DFT results

MgCd2 [C2/m, monoclinic], (001) in-plane biaxial strain of -1%
functional: MACE-MPA-0 (machine-learned potential)
E_strained − E_unstrained: 0.794 meV atom⁻¹
half-trace of the in-plane stress tensor (compression negative): -0.590 GPa

ErNi10Si2 [P4/nmm, tetragonal]
functional: GGA-PBE
a: 8.142 Å
unit-cell edge length c: 4.659 Å
experiment: a = 8.168, c = 4.656 Å (diffraction)

SnSb [P6/mmm, hexagonal], pressurized to 3 GPa
functional: LDA
D(E) averaged from about 0.2 eV below to about 0.2 eV above EF: 0.474 states/eV per atom
mean Fermi speed: 14.20 10⁵ m/s

ordered Ta0.5Nb0.5P [Imm2, orthorhombic]
functional: HSE03
remark: doubtful: the step to a band edge, which was taken from another method's bands, may not hold here
calculated VBM–CBM gap: 0.00 eV

Pb2NCl [R-3m, rhombohedral]
functional: GGA-PBE
cell volume per atom: 23.1 Å³/atom

HfNb2V3N6 [P3m1, trigonal]
functional: GGA-PBEsol
remark: doubtful: it includes the strain energy of another functional's geometry
formation energy: -1.33 eV atom⁻¹

ordered W0.75Mo0.25O3 [P4, tetragonal], (001) in-plane biaxial strain of -0.75%
functional: GGA-PBE
a: 5.252 Å
ρ: 6.200 g/cm3
mean distance to the closest neighbouring atom: 1.821 Å
shortest bond length from Mo to its first coordination sphere: 1.721 Å
maximum first-shell bond length around molybdenum: 1.903 Å
perpendicular strain ε⊥ along the (001) normal: 0.363 %

ordered In0.8Al0.2Sb [Imm2, orthorhombic], pressurized to 1 GPa
functional: GGA-PBEsol
maximum first-shell bond length around indium: 2.808 Å
volume change: -2.190 %

Cs2AgGaCl6 [P-3m1, trigonal], +0.8% uniaxial deformation along [0001]
functional: SevenNet-l3i5+D3(BJ) (machine-learned potential)
E_strained − E_unstrained: 0.198 meV atom⁻¹
σ (uniaxial, tension positive): 0.272 GPa

Co5Mo3 [R32]
functional: LDA
remark: doubtful
D(E) averaged from about 0.2 eV below to about 0.2 eV above EF: 1.261 states/eV per atom

ferroelectric LiNbO3 [R3c], started as R3c
functional: RPBE
remark: doubtful: it includes the strain energy of another functional's geometry
formation energy: -2.47 eV atom⁻¹
experiment: formation enthalpy -1338 kJ/mol

GeSi2C2Sn [P3m1, trigonal]
functional: rev-vdW-DF2
calculated VBM–CBM gap: 0.00 eV